Q: What does SOGGA give for Y₂AsSb in P3m1 (1.5 GPa)?
A: The volume is 26 Å³/atom.

Q: What does DFT (PBEsol) give for Zr2CrAg in P4/mmm (-1% biaxial strain in the (001) plane)?
A: The volume is 18 Å³/atom.

Task: estimate the DFT (r2SCAN) result for HfTi2Cu4Si4 in Imm2 (+0.5% biaxial strain in the (010) plane).
Answer: volume 14 Å³/atom

Q: What does SevenNet-0 (machine-learned potential) give for the calcium scandium tantalum oxide Ca₂ScTaO₆ in P4/mmm?
A: The volume is 13 Å³/atom.

Measurements on C5FeO5 (C2/c) find a volume of 16.01 Å³/atom (diffraction).
Q: What does DFT-LDA give for C5FeO5 in C2/c?
A: The volume is 14 Å³/atom.

Experiment gives Ta2O5 (Pmmm) a volume of 12.73 Å³/atom (diffraction).
Q: What does PET-OMat-S (machine-learned potential) give for tantala in Pmma?
A: The volume is 13 Å³/atom.

Q: What does PET-OMAD-S (machine-learned potential) give for Mo₄AuGeC₂ in P6̄m2 (-2.4% uniaxial deformation along [112̄0])?
A: The volume is 13 Å³/atom.

Task: estimate the DFT (r2SCAN) result for the magnesium lead zinc sulfide Mg₂PbZnS₄ in P3m1.
Answer: volume 24 Å³/atom